{"formula": "NaCl-type SnS", "xc": "r2SCAN", "bulk modulus [GPa]": 59, "experiment": "SnS (Pnma): bulk modulus 36.6 GPa (synchrotron powder XRD under pressure)"}
{"formula": "cubic CoSe2", "sg": "Pa-3, #205", "case": "uniaxial strain ε = +2% along [111]", "xc": "PET-MAD-S 1.6 (machine-learned potential)", "volume [Å³/atom]": 16.5, "experiment": "unstrained CoSe2 (Pa-3): volume 16.76 Å³/atom (diffraction)"}
{"formula": "zinc-blende InP", "xc": "r²SCAN+D3(BJ)", "calculated band gap [eV]": 1.10, "experiment": "band gap 1.29 eV (zinc-blende)"}
{"formula": "LiCrTiO4", "sg": "Imma, #74", "case": "+2.4% (010) biaxial strain", "xc": "rigid-ion Morse (force field)", "volume [Å³/atom]": 11.0}
{"formula": "zinc-blende GaSb", "case": "-1% (001) biaxial strain", "xc": "PBEsol", "remark": "without LO-TO splitting", "top optical phonon [cm-1]": 227, "experiment": "unstrained GaSb (zinc blende, F-43m): highest zone-centre phonon 225.6 cm⁻¹ (Raman scattering)"}
{"formula": "O1-NiO2", "sg": "P-3m1", "case": "-1.5% biaxial strain in the (0001) plane", "xc": "PBE+D3(BJ)", "lowest optical phonon at the zone centre (negative if imaginary) [cm⁻¹]": 490.1}
{"formula": "Ag", "sg": "R-3m, #166", "xc": "r²SCAN+D3(BJ)", "volume [Å³/atom]": 16.9, "experiment": "Ag (Fm-3m): volume 17.06 Å³/atom (diffraction)"}
{"formula": "CoNiSi4", "sg": "R-3m", "case": "+1% biaxial strain in the (10-10) plane", "xc": "revPBE", "density of states within about 0.2 eV of the Fermi level [states/eV per atom]": 0.184}